DFT results

[LDA] Os in P63/mmc, +2% uniaxial strain along [11-20]: average volume per atom = 14 Å3/atom; vs experiment: unstrained Os (P63/mmc): volume 13.99 Å³/atom (diffraction)
[PBE] Al3Co2NbTi2 in Pmm2, -2.4% uniaxial strain along [100]: average volume per atom = 15 Å3/atom
[MACE-MPA-0+D3(BJ) (machine-learned potential)] GeHfO4 in Cmmm: average volume per atom = 11 Å3/atom; vs experiment: GeHfO4 (I41/a): volume 10.34 Å³/atom (diffraction)
[PBE] O4SbSc in P-4m2: average volume per atom = 11 Å3/atom
[PET-OMat-S+D3(BJ) (machine-learned potential)] ordered In0.5Ga0.5S in P-6m2: average volume per atom = 24 Å3/atom
[PET-OMat-S+D3(BJ) (machine-learned potential)] S3SnZn in R3c: average volume per atom = 20 Å3/atom
[rev-vdW-DF2] cubic GeS in Fm-3m: average volume per atom = 20 Å3/atom; vs experiment: GeS (Pnma): volume 20.48 Å³/atom (diffraction)
[PBEsol] B2 AgSc: average volume per atom = 19 Å3/atom; vs experiment: volume 19.86 Å³/atom (diffraction)
[PBEsol] Ga2PAs in P3m1: average volume per atom = 21 Å3/atom
[rev-vdW-DF2] CN2NbW2 in Cm, -0.75% biaxial strain in the (001) plane: average volume per atom = 10 Å3/atom
[PBE] MgO3Zn2 in P63mc, +3% biaxial strain in the (10-10) plane: average volume per atom = 13 Å3/atom
[rigid-ion Morse (force field)] CrAl3O6 in R3: average volume per atom = 9 Å3/atom
[PET-MAD-S 1.6 (machine-learned potential)] C54-Si2Ti, -1.6% biaxial strain in the (010) plane: average volume per atom = 13 Å3/atom; vs experiment: unstrained Si2Ti (Fddd): volume 14.14 Å³/atom (diffraction)
[PET-OMat-S (machine-learned potential)] CaMgB8 in Pmn21, -1.5% biaxial strain in the (001) plane: average volume per atom = 9 Å3/atom
[GFN1-xTB (tight binding)] Al2AsGaP2 in P3m1: average volume per atom = 22 Å3/atom
[PBE] CdPbSe2 in P4/mmm, at 1.5 GPa: average volume per atom = 26 Å3/atom
[PBE] CrN2W in P63/mmc (remark: doubtful): average volume per atom = 9 Å3/atom
[PBE] N3Sc2Y in P-3m1, +2% uniaxial strain along [0001]: average volume per atom = 13 Å3/atom
[PBEsol] Co6Ga2Mn3Sn in P-3m1, -3.6% uniaxial strain along [0001]: average volume per atom = 11 Å3/atom
[rev-vdW-DF2] ordered Cd0.75Zn0.25Se in P3m1: average volume per atom = 28 Å3/atom
[rev-vdW-DF2] Ge2S5SbSc in P3m1: average volume per atom = 21 Å3/atom
[GFN1-xTB (tight binding)] AsGa7P6 in Imm2, +2% uniaxial strain along [100]: average volume per atom = 23 Å3/atom
[rVV10] BrGe3I5 in P3m1: average volume per atom = 36 Å3/atom
[r²SCAN+rVV10] B4N7Sb3 in Cm, at 2 GPa: average volume per atom = 12 Å3/atom
[PBE] BaNi2Ga9 in P6/mmm: average volume per atom = 19 Å3/atom
[PET-OMat-S+D3(BJ) (machine-learned potential)] ordered InP0.125As0.875 in R3, +0.75% uniaxial strain along [1-100]: average volume per atom = 26 Å3/atom
[r2SCAN] PdSi4Ti3 in Pm, -1% biaxial strain in the (001) plane: average volume per atom = 15 Å3/atom
[r2SCAN] O3S3Sc4 in P2/m, at 12 GPa: average volume per atom = 14 Å3/atom
[PBE+D3(BJ)] ordered Ta0.25Nb0.75O2 in P2/m: average volume per atom = 12 Å3/atom
[SevenNet-0 (machine-learned potential)] MnVBi2Br2 in Pm (remark: not the ground state): average volume per atom = 29 Å3/atom
[PW91] AgLiMg2 in Fm-3m: average volume per atom = 19 Å3/atom
[PBE] breithauptite (NiSb) in P63/mmc: average volume per atom = 18 Å3/atom; vs experiment: volume 17.28 Å³/atom (diffraction)